Simulation summary

vdW-DF3-opt1 predicts that Mg2PdAu6(0 1 0) surface (space group No. 12) (7.9 Å slab) (remark: doubtful: it includes the strain energy of another functional's geometry) has a surface energy of 1.37 J/m².

MACE-MPA-0 (machine-learned potential) gives a neutral Al vacancy in TaPtAl (space group F-43m) (24-atom cell, from the pure elements) a formation energy of 3.01 eV.

HISS predicts that neutral scandium on the indium site (ScIn) in Sc4Pd2AgIn (space group No. 166) (32-atom supercell) (remark: doubtful: the average over energy may be far from the value at the Fermi level itself, and can even change the other way) has a density of states within about 0.4 eV of the Fermi level of 0.483 states/eV per atom.

CAM-B3LYP gives InSiTe3 (space group No. 162) a computed widest gap near the Fermi level of 3.582 eV and a computed gap between filled and empty levels of 3.582 eV.

PET-OMat-S (machine-learned potential) gives MgIrRhAl (space group No. 216) a shear modulus (Hill average) of 94.73 GPa, a Young's modulus (Hill average) of 239.8 GPa, an elastic constant C11 of 288.8 GPa, an elastic constant C12 of 111.4 GPa, an elastic constant C44 of 98.95 GPa and a Poisson's ratio (Hill average) of 0.266.

r²SCAN predicts that SrNi2P2(1 0 0) surface (space group No. 139) (7.8 Å slab) has a mean distance to the nearest neighbour of 2.376 Å, a distance between the film's outermost nuclei of 5.669 Å and a shortest distance between two atoms of 2.142 Å.

MACE-MPA-0 (machine-learned potential) gives fluorite-type SmH2(3 1 1) surface (8.2 Å slab) a surface energy of 1.37 J/m².

r²SCAN predicts that silver-site cadmium (CdAg) (site 3 of 3) in CaAg6Al6 (space group No. 12) (1 out of 12) has a substitution energy of 0.50 eV.

rVV10 gives Tl2Po (space group P3) a computed gap between filled and empty levels of 0.000 eV.

HSE predicts that antimony-site silicon (SiSb) (site 1 of 3) in Sn2BiSb3Te8 (space group No. 160) (8.33% Si doping) has a computed widest gap near the Fermi level of 0.460 eV and a computed gap between filled and empty levels of 0.000 eV.

r²SCAN predicts that HgCd2(0 0 1) surface (space group No. 139) (8.7 Å slab) (remark: doubtful) has a work function of 3.82 eV.

HSE predicts that the (110) surface of Ni8P (space group I4/mmm) (10.3 Å film) (remark: doubtful: the cells may be in different spin or electronic states, so their differences needn't come from the stated change) has a net magnetic moment of 0.70 μB per atom.

WC predicts that Te substituting for I (next to 1 Bi, 4 I, 4 O and 4 Y) in a sheet of YBiO2I2 (1 in 8) (remark: doubtful) has a net spin moment of the cell of 0.333 μB and a largest spin moment on one atom of 0.101 μB.

Experiment gives Bi2GeO5 (Cmc21) a = 15.667, b = 5.493, c = 5.376 Å (diffraction, on the paper's own axes). r²SCAN predicts that Bi2GeO5 (space group No. 36) has a density of 8.079 g/cm³, a mean distance to the nearest neighbour of 1.962 Å, a lattice constant a of 15.73 Å, a lattice constant b of 5.522 Å, a lattice constant c of 5.400 Å and a mean distance from Ge to its 4 nearest neighbours of 1.766 Å.

GGA-PBEsol gives Sn substituting for Ti in MgScTiS4 (space group Imma) (1 in 4) a substitution energy of 2.30 eV.

HSE predicts that HfZrSn2S8(1 0 0) surface (space group No. 119) (12.5 Å slab) has an ionization potential of 6.61 eV.

LDA (VWN) predicts that Ge5Sb3 (space group Pm-3m) has a computed band gap of 0.00 eV.

MS2 gives tetragonal SrMoO4 a computed widest gap near the Fermi level of 3.972 eV and a computed gap between filled and empty levels of 3.972 eV.

mBEEF gives YSc2In3Te6 (space group C2/m) a volume of 32.3 Å³ per atom.

vdW-DF2 gives gallium-site thallium (TlGa) in LaPdGaAl (space group No. 160) (1 out of 8) a density of states within about 0.4 eV of the Fermi level of 0.717 states/eV per atom.

HSE gives VPt4 (space group I4/m) a computed band gap of 0.00 eV.

r²SCAN predicts that KMnVF6(11-20) surface (space group No. 149) (8.2 Å slab) (remark: doubtful) has a surface energy of 0.47 J/m².

r2SCAN+rVV10 predicts that Mo2SSe2Te (space group No. 31) has a lattice constant a of 3.325 Å, a lattice constant b of 13.34 Å and a lattice constant c of 5.741 Å.

MS1 gives Cd substituting for Ag (site 4 of 5) in Ag5Al3 (space group R3m) (1 in 20) (remark: doubtful: it includes the strain energy of another functional's geometry) a substitution energy of 0.09 eV.

GGA-PBEsol gives vacancy-ordered double perovskite Rb2ZrCl6 a bulk modulus of 13 GPa.

r²SCAN predicts that KCrO2 (space group No. 194) (remark: not the ground state) has a net magnetic moment of 0.75 μB per atom.

HSE predicts that CaY2Cu6(10-10) surface (space group No. 191) (12.5 Å slab) has a computed band gap of 0.00 eV.

r²SCAN gives a neutral Ca-on-Pt antisite in Ca3Pt2Ga9 (space group C2/m) (28-atom cell) a mean outward shift of the defect site's first shell of neighbours of 0.108 Å and a largest shift of a host atom of 0.646 Å.

vdW-DF-cx gives neutral manganese on the rhodium site (MnRh) (site 1 of 2) in Ti2MnFeRh2Al2 (space group No. 115) (32-atom supercell) a density of states within about 0.4 eV of the Fermi level of 0.714 states/eV per atom, a spin polarisation near the Fermi level of -50.32 %, a net spin moment of the cell of 5.474 μB and a largest spin moment on one atom of 1.644 μB.

HSE gives IrBi2(1 1 0) surface (space group No. 12) (7.8 Å slab) (remark: doubtful: it includes the strain energy of another functional's geometry) a surface energy of 0.89 J/m².

DD-RSH-CAM predicts that oxygen-site nitrogen (NO) (site 2 of 8) in Hf3ZrO8 (space group No. 6) (1 out of 16) has a computed gap between filled and empty levels of 3.486 eV, a net spin moment of the cell of 1 μB and a largest spin moment on one atom of 0.773 μB.

SevenNet-l3i5 (machine-learned potential) gives BaZn2Al (space group R-3m) an elastic constant C44 of 11.80 GPa, a Poisson's ratio (Hill average) of 0.330, a longitudinal speed of sound in a polycrystal of 3.347 km/s, a transverse speed of sound in a polycrystal of 1.686 km/s and an elastic Debye temperature of 190.0 K.